crystal & space group & expt. & method & result \\
\hline
monoclinic Sc$_6$GeSe$_2$S$_3$ & C2/m, monoclinic & - & r2SCAN & 44 component of the elastic stiffness tensor in Voigt notation 75.1 GPa; 55 component of the elastic stiffness tensor in Voigt notation 74.8 GPa; 66 component of the elastic stiffness tensor in Voigt notation 58.9 GPa; 15 component of the elastic stiffness tensor in Voigt notation -20.0 GPa; 25 component of the elastic stiffness tensor in Voigt notation 20.1 GPa; 35 component of the elastic stiffness tensor in Voigt notation 0.4 GPa \\
orthorhombic LiAgCuBr$_4$ & Imma, orthorhombic & - & HSE06 & computed band gap 1.22 eV \\
tetragonal Rh$_3$Al & I4/mmm, tetragonal & Rh3Al (phase not stated): density = 10.089 g/cm³ (X-ray) & r2SCAN & shear modulus μ 106 GPa; modulus of elasticity in tension 277 GPa; Poisson's coefficient ν 0.31; mass density 10.2 g/cc; B 241 GPa; Ranganathan–Ostoja-Starzewski anisotropy index 0.69 \\
BiMg2IrO8 & Cmmm & - & r2SCAN & reflectivity at 450 nm 22 %; reflectivity at 550 nm 39 %; reflectivity at 633 nm 41 %; reflectivity at 650 nm 40 % \\
monoclinic CsLuP$_2$O$_7$ & P2$_1$/c, monoclinic & - & r2SCAN & shear modulus μ 29.9 GPa; modulus of elasticity in tension 73.4 GPa; Poisson's coefficient ν 0.23; mass density 4.45 g/cc; B 43.9 GPa; Ranganathan–Ostoja-Starzewski anisotropy index 0.82 \\
K2LiCdF6 & Fm-3m & - & r2SCAN & average Bader volume of K 18.5 Å³; average Bader volume of Li 2.9 Å³; average Bader volume of Cd 12.2 Å³; average Bader volume of F 14.6 Å³ \\
trigonal SrYAu$_2$Ga$_2$ & P$\bar{3}$m1, trigonal & - & r2SCAN & L* (CIELAB colour) 78; a* 1; b* (CIELAB color) 13; C* 13 \\
antifluorite Rb2O & Fm-3m & cohesive energy = 2.57 eV per atom, density = 4 g/cm³ (cubic, 298 K) & r²SCAN+rVV10 & energy above the ground-state hull 0.0 meV/atom; cohesion energy 2.63 eV atom⁻¹; mass density 4.14 g/cc \\
Eu4CmO(BO3)3 & Cm & - & r2SCAN & conduction-band effective mass at 5° from the c axis 0.61 m_e; electron effective mass m$_e$* along the b direction 1.1 m_e; electron mass in a direction 5° away from the perpendicular to the b–c plane 1.2 m_e \\
hexagonal Nb$_2$AlB$_6$ & P6/mmm, hexagonal & - & r2SCAN & magnitude of C$_Q$(Al) 2.84 MHz; Al NQR frequency ν$_{NQR}$ (highest line) 0.852 MHz \\
orthorhombic ScZrNi$_2$ & Amm2, orthorhombic & - & r2SCAN & reflectivity at 450 nm 53 %; reflectivity at 550 nm 55 %; reflectivity at 633 nm 57 %; reflectivity at 650 nm 57 % \\
tetragonal Zr$_2$Ru$_3$In & P4/mmm, tetragonal & - & r2SCAN & L* (CIELAB colour) 76; a* 0.00; b* (CIELAB color) -1; C* 1 \\
monoclinic Tl$_4$NpTe$_4$ & C2/m, monoclinic & - & r²SCAN+rVV10 & minimum neptunium–tellurium bond distance d$_{min}$ 3.02 Å; minimum thallium–tellurium bond distance d$_{min}$ 3.17 Å \\
Lu2O2(CO3) & Cmcm & - & HSE06 & computed band gap 6.29 eV \\
monoclinic C$_8$H$_6$O$_4$ & P2$_1$/c, monoclinic & - & r²SCAN+rVV10 & number of electrons in occupied 2p states per C atom 2.3; VBM-referenced center of mass of the occupied C 2p partial DOS -6.40 eV; number of electrons in occupied 1s states per H atom 0.6; VBM-referenced center of mass of the occupied H 1s partial DOS -6.90 eV; number of electrons in occupied 2p states per O atom 4.1; VBM-referenced center of mass of the occupied O 2p partial DOS -5.85 eV \\
orthorhombic YbNiB$_4$ & Pbam, orthorhombic & volume = 9.40 Å³/atom (295 K, diffraction) & r2SCAN & cell volume per atom 9.3 Å^3/atom \\